Calculated properties

According to WC, ceria (CeO2) [Fm-3m] has a hole mass (harmonic mean over directions) of 1.418 m_e.
At the DFT-r2SCAN level, MgAuSn [P63mc] shows a lowest optical phonon at the zone centre (negative if imaginary) of 40.74 cm⁻¹.
According to DFT-PBEsol, the cadmium zinc telluride CdZn2Te3 [I-4m2] (remark: without LO-TO splitting) has a highest zone-center phonon frequency of 185 cm-1.
According to DFT-PBEsol, AlBP2 [R3m] ((11-20)-plane biaxial strain: -1.5%) has a calculated band gap of 0.18 eV.
According to DFT-PBEsol, β′-AuZn (-0.5% [111] uniaxial strain) (remark: without LO-TO splitting) has a highest zone-center phonon frequency of 149 cm-1.
At the DFT-PBEsol level, rhombohedral Al4C3 [R-3m] (-0.5% biaxial strain in the (0001) plane) shows a lattice constant a of 3.321 Å, a lattice constant c of 25.02 Å, a density of 3.002 g/cm³, a mean distance to the nearest neighbour of 1.962 Å, a shortest distance from Al to its first shell of neighbours of 1.919 Å and a longest distance from Al to its first shell of neighbours of 2.173 Å. Measurements on unstrained Al4C3 (R-3m) find a = 3.33, c = 24.89 Å (X-ray diffraction) and a density of 2.99 g/cm³ (theoretical density).
At the PBE+SOC level, the Zn-In compound ZnIn2 [Fm-3m] (lattice fixed to that of AuIn2) (remark: doubtful) shows a mean Fermi velocity of 13.04 10⁵ m/s.
According to PET-OMat-S (machine-learned potential), LiBPbO4 [I-4] (remark: without LO-TO splitting) has a highest zone-center phonon frequency of 875 cm-1.
According to DFT-PBEsol, ordered Sc0.5Al0.5N [P4/mmm] has an elastic constant C13 of 133.1 GPa, an elastic constant C33 of 405.1 GPa, an elastic constant C44 of 202.3 GPa, a Poisson's ratio (Hill average) of 0.189, a longitudinal speed of sound in a polycrystal of 10.54 km/s and a transverse speed of sound in a polycrystal of 6.526 km/s.
At the DFT (LDA) level, ordered RuGe0.5Si0.5 [P4/mmm] (remark: doubtful) shows a density of states within about 0.2 eV of the Fermi level of 0.152 states/eV per atom.
According to DFT-PBEsol, Cr3Si-type V3Au (remark: without LO-TO splitting) has a highest zone-center phonon frequency of 238 cm-1.
At the DFT-PBEsol level, beta-Pd3Mg [Pm-3m] shows an elastic constant C44 of 75.35 GPa, a Poisson's ratio (Hill average) of 0.355, a longitudinal speed of sound in a polycrystal of 4.768 km/s, a transverse speed of sound in a polycrystal of 2.262 km/s and an elastic Debye temperature of 307.9 K.
According to PET-OMAD-S (machine-learned potential), chalcopyrite CuGaSe2 has a bulk modulus of 67 GPa. In experiments on it, the bulk modulus is 71 GPa (chalcopyrite).
According to DFT-r2SCAN, zinc-blende AlP [F-43m] has a mean electron effective mass of 0.32 m_e.
According to DFT-r2SCAN, ZrCO4 [I4_1/amd] has a calculated band gap of 4.76 eV.
According to DFT-r2SCAN, the Y-Ti-Ga compound YTiGa [P4/nmm] has a volume of 21.7 Å³/atom.
At the DFT-PBEsol level, 3R-ScCuO2 shows a lowest optical phonon at the zone centre (negative if imaginary) of 134.7 cm⁻¹, a mean lattice thermal conductivity at 300 K of 16.55 W/(m K), a lattice thermal conductivity across the c axis at 300 K of 16.16 W/(m K), a lattice thermal conductivity along the c axis at 300 K of 17.32 W/(m K) and a mean lattice thermal conductivity at 300 K with a single isotope of each element of 16.79 W/(m K).
At the DFT (LDA) level, HfTiN2 [P4/mmm] shows a calculated band gap of 0.00 eV.
At the PET-MAD-S 1.6 (machine-learned potential) level, D022 TaAl3 (pressure: 3 GPa) shows a volume of 15.3 Å³/atom. In experiments on TaAl3 (I4/mmm) at ambient pressure, the volume is 15.75 Å³/atom (293 K, diffraction).
At the revTPSS level, AuGa2 [Fm-3m] shows a density of states within about 0.2 eV of the Fermi level of 0.296 states/eV per atom and a mean Fermi velocity of 11.57 10⁵ m/s.
At the revPBE+D3(BJ) level, Ca2SO [P4/mmm] (remark: doubtful: the cell and its end members may not have kept one structure) shows an energy of mixing from CaO and CaS in the Fm-3m structure of 273.4 meV/atom.
At the DFT-PBEsol level, the magnesium selenide MgSe [Cmc2_1] shows a hole mass (harmonic mean over directions) of 0.482 m_e, a shear modulus (Hill average) of 14.51 GPa, a Young's modulus (Hill average) of 39.55 GPa, a highest zone-centre vibration of the computed cell of 311.0 cm⁻¹, a Poisson's ratio (Hill average) of 0.363 and a longitudinal speed of sound in a polycrystal of 4.532 km/s.
According to DFT-PBEsol, the niobium iron antimonide NbFeSb [F-43m] has a volume of 17.0 Å³/atom.
According to DFT-PBEsol, B3N2P [I-4m2] has a volume of 7.6 Å³/atom.